According to PBE+U, KEuHfWO6 [F-43m] has a magnetic moment of 0.7 μB per atom.

At the r²SCAN level, MnFeNi6 [P4/mmm] shows a magnetic moment of 1.0 μB per atom.

At the GGA-PBE level, CoCu₃ [No. 47] shows a magnetic moment of 0.4 μB per atom.

According to DFT-LDA, ScYTi₂O₆ [No. 155] (at p = 4.5 GPa) has a magnetic moment of 0.1 μB per atom.

According to GGA-PBEsol, Co₃Fe [No. 221] has a magnetic moment of 1.8 μB per atom.

At the PBE+U level, ScBi₂FeO₆ [No. 146] ((0001) in-plane biaxial strain of +2%, no out-of-plane cell relaxation) shows a magnetic moment of 0.5 μB per atom.

According to rSCAN, Ni (nickel) has a magnetic moment of 0.7 μB per atom. Experiment gives it a saturation moment per atom of 0.6 μB (fcc).

According to rev-vdW-DF2, Ir3VO6 [R3] has a magnetic moment of 0.2 μB per atom.

According to DFT-LDA, KFeSe₂ [No. 15] has a magnetic moment of 0.0 μB per atom.

According to LAK, MoVS₄ [No. 164] (uniaxial [11̄00] strain of -0.5%) has a magnetic moment of 0.2 μB per atom.

At the GGA-PBEsol level, CoCu [No. 187] shows a magnetic moment of 0.8 μB per atom.

At the GGA-PBEsol level, VZr₂S₂Se₄ [No. 12] shows a magnetic moment of 0.1 μB per atom.

At the AM05 level, PtCrO₂ [No. 12] shows a magnetic moment of 0.0 μB per atom.

At the r²SCAN level, FeSb (iron monoantimonide) [No. 63] (-2.4% (001) biaxial strain) shows a magnetic moment of 0.0 μB per atom.

At the GGA-PBEsol level, Co₂RhPt [No. 156] (lattice fixed to that of Ru₂RhPt) shows a magnetic moment of 1.1 μB per atom.

According to GGA-PBEsol, LiNiO2 [P4/mmm] (+1.5% biaxial strain in the (110) plane, other dimensions held) has a magnetic moment of 0.0 μB per atom.

According to r²SCAN+rVV10, CrSb₂F₁₂ [No. 2] has a magnetic moment of 0.3 μB per atom.

According to GGA-PBEsol, CdMnO2 [R-3m] (+2.4% biaxial strain in the (0001) plane) has a magnetic moment of 1.2 μB per atom.

At the DFT-LDA level, VNbSe₄ [No. 187] shows a magnetic moment of 0.1 μB per atom.

At the r²SCAN level, alpha-chromium sesquioxide (+1% (112̄0) biaxial strain) shows a magnetic moment of 0.0 μB per atom.

At the GGA-PBE level, KFe₄Sb₁₂ [No. 204] shows a magnetic moment of 0.2 μB per atom.

At the GGA-PBEsol level, WTiV₂O₈ [No. 10] (at p = 2 GPa) shows a magnetic moment of 0.3 μB per atom.

At the r²SCAN+rVV10 level, CdI2-type iron dibromide (uniaxial [112̄0] strain of +2%) shows a magnetic moment of 1.3 μB per atom. Measurements on unstrained FeBr2 (P-3m1) find a saturation moment per atom of 1.416 μB (in a saturating field, 4.2 K, magnetization above the metamagnetic transition at 3.15 T).

At the optB88-vdW level, MnIrGa2 [P4/mmm] shows a magnetic moment of 0.6 μB per atom.

At the HSE06+D3(BJ)-ATM level, TiVO₄ [No. 15] shows a magnetic moment of 0.2 μB per atom.

According to LAK, Cr₃FeSi₄ [No. 146] (remark: doubtful) has a magnetic moment of 0.7 μB per atom.

According to PBE+U, Sr₂MgCr₂O₇ [No. 113] has a magnetic moment of 0.3 μB per atom.

According to GGA-PBEsol, Ruddlesden-Popper Sr₂MnO₄ (ε = +2% along [110], all other strain components zero) has a magnetic moment of 0.0 μB per atom.

At the optB86b-vdW level, ThCo₅ [No. 191] shows a magnetic moment of 1.0 μB per atom. Experimentally, it has a saturation moment per atom of 0.783 μB (0 K).

At the GGA-PBE level, MnFeCo₃Ni₃ [No. 99] (uniaxial [110] strain of +2%) shows a magnetic moment of 1.4 μB per atom.

According to DFT-LDA, Mn₃WP₂As₂ [No. 6] (+2.4% (001) biaxial strain) has a magnetic moment of 0.7 μB per atom.

At the r²SCAN level, Mn2CoPt [P4/mmm] (on the lattice of Mn2CoNi) shows a magnetic moment of 2.2 μB per atom.